Formula	Space group	Case	Functional	Remark	Result	experimental value
Sn4AuPt2	R-3m, #166	(10-11) face, 11.3 Å thick	r2SCAN+rVV10+SOC	-	vacuum work function 4.51 eV	-
ordered Ga0.5Al0.5Bi	I-42d, #122	-	PET-OMat-S (machine-learned potential)	-	formation energy per atom 0.08 eV/atom	-
Ni8Co3Fe	P-31m, #162	(10-10) face, 7.4 Å thick	r²SCAN	doubtful: it includes the strain energy of another functional's geometry	surface energy σ 2.58 J/m2	-
VMo2	I4/mmm	(001) surface, 18.4 Å film	MVS	-	vacuum work function 3.91 eV	-
Ti4Fe3Pd	P4/mmm	neutral Pd vacancy, 32-atom cell	r²SCAN	doubtful	N(E) within ~0.4 eV of EF 0.731 states/eV per atom; spin polarization P close to the Fermi level -11.96 %; cell spin magnetic moment 4.29 μB; highest spin moment of any atom 1.889 μB	-
IrSnSe	P21/c	Bi substituting for Sn, 1 in 12	r²SCAN	-	a-axis length 6.451 Å; unit-cell parameter b 6.379 Å; cell parameter along the c axis 6.486 Å; average nearest-neighbor distance at the 4-coordinate dopant site 2.725 Å; relative variation of the volume per atom 0.710 %	-
Ba2MgAg2	P4/mbm	neutral Ag vacancy, 30-atom cell	HSE06	-	N(E) within ~0.4 eV of EF 0.669 states/eV per atom	-
Ga3In2As2Sb3	Imm2, #44	(100) face, 8.6 Å thick	vdW-DF-cx	-	CBM depth below vacuum 4.00 eV	-
Fe4Pt5Ni	P4/mmm	-	r²SCAN	-	N(E) within ~0.4 eV of EF 0.741 states/eV per atom; spin polarization P close to the Fermi level -58.88 %; highest spin moment of any atom 3.256 μB	-
Cu2Ca3	P4/mbm, #127	sodium atom occupying a calcium lattice site (6-fold site), 1 out of 18	HSE06	-	N(E) within ~0.4 eV of EF 0.547 states/eV per atom	-
Al4Ga2InN7	R3m, #160	neutral gallium vacancy (site 1 of 2), 42-site supercell	r²SCAN	-	mean outward relaxation of the nearest neighbours around the defect 0.195 Å; maximum host-atom displacement 0.208 Å	-
Ca2Zr3O8	C2/m	(100) surface, 15.7 Å film	HSE06	-	calculated VBM–CBM gap 4.61 eV	-
GaPtV6	Pm-3, #200	aluminum atom occupying a gallium lattice site, 1 out of 4	PET-OMat-S (machine-learned potential)	-	energy of substitution 0.07 eV	-
NiNbGe	Pnma, #62	(010) face, 7.5 Å thick	r2SCAN+rVV10	-	vacuum work function 4.65 eV	-
CdSb2	P-3m1, #164	(0001) face, 11.0 Å thick	PBEsol	-	calculated VBM–CBM gap 0.00 eV	-
SnGaAg6	P4/mmm, #123	lead atom occupying a silver lattice site (next to 8 Ag and 4 Ga), 1 out of 24	r²SCAN	doubtful	energy of substitution 0.75 eV	-
Rb2CaZn2Se4	C2/m	neutral Zn interstitial, 36-atom cell	DSH	-	calculated largest spacing between adjacent energy levels near the Fermi level 2.525 eV; calculated highest occupied to lowest unoccupied eigenvalue gap 2.525 eV	-
Pd2Pt5Mg	C2/m, #12	silver atom occupying a palladium lattice site, 1 out of 8	SCAN+rVV10	-	N(E) within ~0.4 eV of EF 0.815 states/eV per atom	-
In2AlSe3	P1, #1	-	TM	doubtful: it includes the strain energy of another functional's geometry	formation energy per atom -0.55 eV/atom	-
Au2Ca5	C2/c, #15	-	HSE06	-	calculated VBM–CBM gap 0.00 eV	-
Cd7S3SeTe3	R3m, #160	neutral tellurium vacancy (site 3 of 3), 42-atom supercell, elemental reference states	HSE06	doubtful: it includes the strain energy of another functional's geometry	defect formation energy 2.44 eV	-
ZrSc3	Pmmn, #59	-	WC	-	N(E) within ~0.4 eV of EF 1.562 states/eV per atom	-
Al3Pd4Ti	R-3m, #166	(11-20) face, 8.7 Å thick	HSE12	-	N(E) within ~0.2 eV of EF 0.302 states/eV per atom	-
MnNiCa3O6	R-3c, #167	-	r2SCAN0	not the ground state	highest spin moment of any atom 2.951 μB; median of the energy distribution of optical transitions 10.71 eV	ordered moment = 2.2 μB (for Mn, neutron powder diffraction)
PdMoTiHf	P4mm, #99	(110) face, 6.8 Å thick	HSE06	-	vacuum work function 4.15 eV	-
AlPd2ScSr	I-4m2, #119	-	vdW-DF	-	N(E) within ~0.2 eV of EF 0.697 states/eV per atom	-
Al4Ag6Y	P-6m2, #187	gold atom occupying a silver lattice site (11-fold site), 1 out of 18	rev-vdW-DF2	doubtful: it includes the strain energy of another functional's geometry	energy of substitution -0.75 eV	-
CaOBr	-	Te substituting for Br in a sheet, 1 in 8	r2SCAN+rVV10	doubtful	CBM depth below vacuum 6.09 eV	-
Al2Pt7Ca3	C2/m, #12	neutral platinum vacancy (7-fold site), 36-site supercell	r2SCAN+SOC	-	N(E) within ~0.4 eV of EF 0.420 states/eV per atom	-
AuPt2Ca3	Cmmm, #65	(010) face, 14.7 Å thick	r²SCAN	-	surface energy σ 0.83 J/m2	-
GaRbBr6	P1, #1	-	r²SCAN	-	formation energy per atom -1.17 eV/atom	-
GaTi2N	P6_3/mmc, #194	indium atom occupying a gallium lattice site, 1 out of 8	GAM	-	N(E) within ~0.4 eV of EF 0.452 states/eV per atom	-